In experiments on Sn2P2Se6 (P21/c), the band gap is 1.73 eV (single crystal). Sn2P2Se6 (P21/c) was studied in HSE, where its theoretical band gap equals 1.71 eV. GaO9V3 (P21/m, monoclinic) was studied in HSE, where its theoretical band gap equals 1.70 eV. Within HSE, Y36Mo5SeO72 (P-1) is found to have a theoretical band gap of 3.63 eV. Within r²SCAN, La3NZn (Pm-3m, cubic) is found to have a theoretical band gap of 0.00 eV. BaCuS3Y (Cmcm, orthorhombic) was studied in DD-r²SCANH with spin-orbit coupling, where its theoretical band gap equals 2.50 eV. Within HSE, CaMg2Sb2 (P-3m1, trigonal) is found to have a theoretical band gap of 1.35 eV. PSb3Sn2Zn2 (C2, monoclinic) was studied in HSE, where its theoretical band gap equals 0.58 eV. Hf3HgN (Cmcm) was studied in HSE, where its theoretical band gap equals 0.00 eV. Within r²SCAN, MoNb5 (C2/m, monoclinic) is found to have a theoretical band gap of 0.00 eV. Within HSE, MgZnSn2As4 (I-4) is found to have a theoretical band gap of 0.98 eV. Experimentally, Bi2MoO6 (orthorhombic Aurivillius (gamma), Pca21) has a band gap of 2.48 eV (powder, UV-vis diffuse reflectance). Bi2MoO6 (Cmce, orthorhombic) was studied in HSE, where its theoretical band gap equals 0.91 eV. Bi16O48Sr7Ti (C2/m, monoclinic) was studied in HSE, where its theoretical band gap equals 0.00 eV. Within GW (G₀W₀@r²SCAN), AlSiTe (R-3m) (start: r²SCAN) is found to have a theoretical band gap of 2.22 eV. Within DD-r²SCANH, NaLi3SiO4 (I4/m) is found to have a theoretical band gap of 8.82 eV. BiOZr3 (Cmcm, orthorhombic) was studied in r²SCAN, where its theoretical band gap equals 0.00 eV. defect chalcopyrite Al2HgS4 was studied in HSE, where its theoretical band gap equals 3.13 eV. Experimentally, AgGaSe2 (I-42d) has a band gap of 1.8 eV (powder, optical band gap). chalcopyrite AGSe (I-42d, tetragonal) was studied in DD-r²SCANH with spin-orbit coupling, where its theoretical band gap equals 1.53 eV. BaMg2P2 (P-3m1, trigonal) was studied in HSE, where its theoretical band gap equals 1.78 eV. Within r²SCAN+rVV10, Bi2PtSr3 (Pnma, orthorhombic) is found to have a theoretical band gap of 0.00 eV. Within GW (G₀W₀@r²SCAN), Se4SiZn2 (I-42m, tetragonal) (start: r²SCAN) is found to have a theoretical band gap of 3.55 eV. KPr2AgS4 (Cmcm) was studied in HSE (remark: 4f levels left out), where its theoretical band gap equals 2.08 eV. GaO3Si (I41/a, tetragonal) was studied in HSE, where its theoretical band gap equals 4.37 eV. Within HSE, anhydrite (calcium sulfate) is found to have a theoretical band gap of 8.18 eV. Within GGA-PBEsol, Cr3N (P6322) is found to have a theoretical band gap of 0.00 eV.